Computed values

## triclinic AsFeHLiO5 (P-1, No. 2), N-for-O substitution (site 4 of 5), on 1 of 20 sublattice sites
HSE06 hybrid DFT results
remark: not the ground state
computed widest DOS gap near the Fermi level E_F: 2.113 eV
computed energy of the lowest unoccupied state relative to the highest occupied state: 2.113 eV
net μ_spin per cell: 19 Bohr magnetons
maximum local spin moment: 4.296 Bohr magnetons

## rhombohedral As2Cu3KRb2 (R-3m, No. 166)
DFT-LDA results
computed widest DOS gap near the Fermi level E_F: 1.280 eV
computed energy of the lowest unoccupied state relative to the highest occupied state: 1.280 eV

## tetragonal ordered In0.5Al0.5P (P-4m2, No. 115)
DFT (PBEsol) results
computed widest DOS gap near the Fermi level E_F: 1.497 eV
computed energy of the lowest unoccupied state relative to the highest occupied state: 1.497 eV
measured: In0.5Al0.5P (alloy, F-43m): smallest direct gap 2.69 eV (film, 5 K)

## orthorhombic AlFeLi2O4 (Pmn21, No. 31), S-for-O substitution (site 2 of 3), on 1 of 16 sublattice sites
HSE06 hybrid DFT results
computed widest DOS gap near the Fermi level E_F: 3.363 eV
computed energy of the lowest unoccupied state relative to the highest occupied state: 3.363 eV
net μ_spin per cell: 20 Bohr magnetons
maximum local spin moment: 4.151 Bohr magnetons

## orthorhombic AsGa6P4Sb (C222, No. 21), neutral As antisite on the P site (site 2 of 2), cell size N_atoms = 48
GW (G₀W₀@r2SCAN) results
computed widest DOS gap near the Fermi level E_F: 1.461 eV
computed energy of the lowest unoccupied state relative to the highest occupied state: 1.461 eV

## β-P2Zn
DD-r2SCANH results
computed widest DOS gap near the Fermi level E_F: 1.551 eV
computed energy of the lowest unoccupied state relative to the highest occupied state: 1.551 eV
measured: band gap 1.6 eV (a direct gap, at an unstated temperature, from exciton absorption spectra)

## orthorhombic AgAuK2O4 (Amm2, No. 38), neutral Au vacancy defect, cell size N_atoms = 32
DD-RSH-CAM results
remark: doubtful
computed widest DOS gap near the Fermi level E_F: 2.108 eV

## monoclinic ordered AlP0.625As0.375 (Cm, No. 8), Si-for-As substitution (site 2 of 2), Si doping level: 8.33%
DFT (PBEsol) results
remark: doubtful: the cell isn't fully relaxed
computed widest DOS gap near the Fermi level E_F: 1.463 eV
computed energy of the lowest unoccupied state relative to the highest occupied state: 0.000 eV